At the DFT (PBEsol) level, the (100) face of BiF3 [No. 63] (thickness t = 9.5 Å) shows an ionization energy of 7.1 eV.
At the hybrid DFT (HSE06) level, Ag at the Ti position in ilmenite-type ZnTiO3 (sublattice concentration 1/8) (remark: doubtful: the run may have ended in a false, metastable or unconverged electronic or spin state) shows a substitution energy of 12.8 eV.
According to AM05, a (010) film of Sr3Al2Ge2 (about 7 Å thick) has an E_vac − EF of 2.2 eV.
According to hybrid DFT (HSE06), Hf3CP [No. 63] has a DOS near EF (about ±0.4 eV) of 0.295 states/eV per atom.
According to DFT (PBEsol), Ca2CdAsBi [No. 36] has a formation energy per atom of -0.8 eV/atom.
At the hybrid DFT (HSE06) level, Cs2SnBr4I2 [No. 139] shows a calculated Eg (direct) of 1.941 eV. When Cs2SnBr4I2 (alloy, Fm-3m) is measured, the band gap is 1.63 eV (film, from diffuse reflectance spectra).
According to DFT (PBEsol), Ni at the Au position in Ba2Au [No. 164] (sublattice concentration 1/9) has a substitution energy of 1.6 eV.
According to hybrid DFT (HSE06), Rh at the Zn position in lithium niobate-type ZnGeO3 (sublattice concentration 1/8) has a calculated widest gap in the density of states around EF of 2.366 eV and a calculated ε(lowest unoccupied) − ε(highest occupied) of 0.000 eV.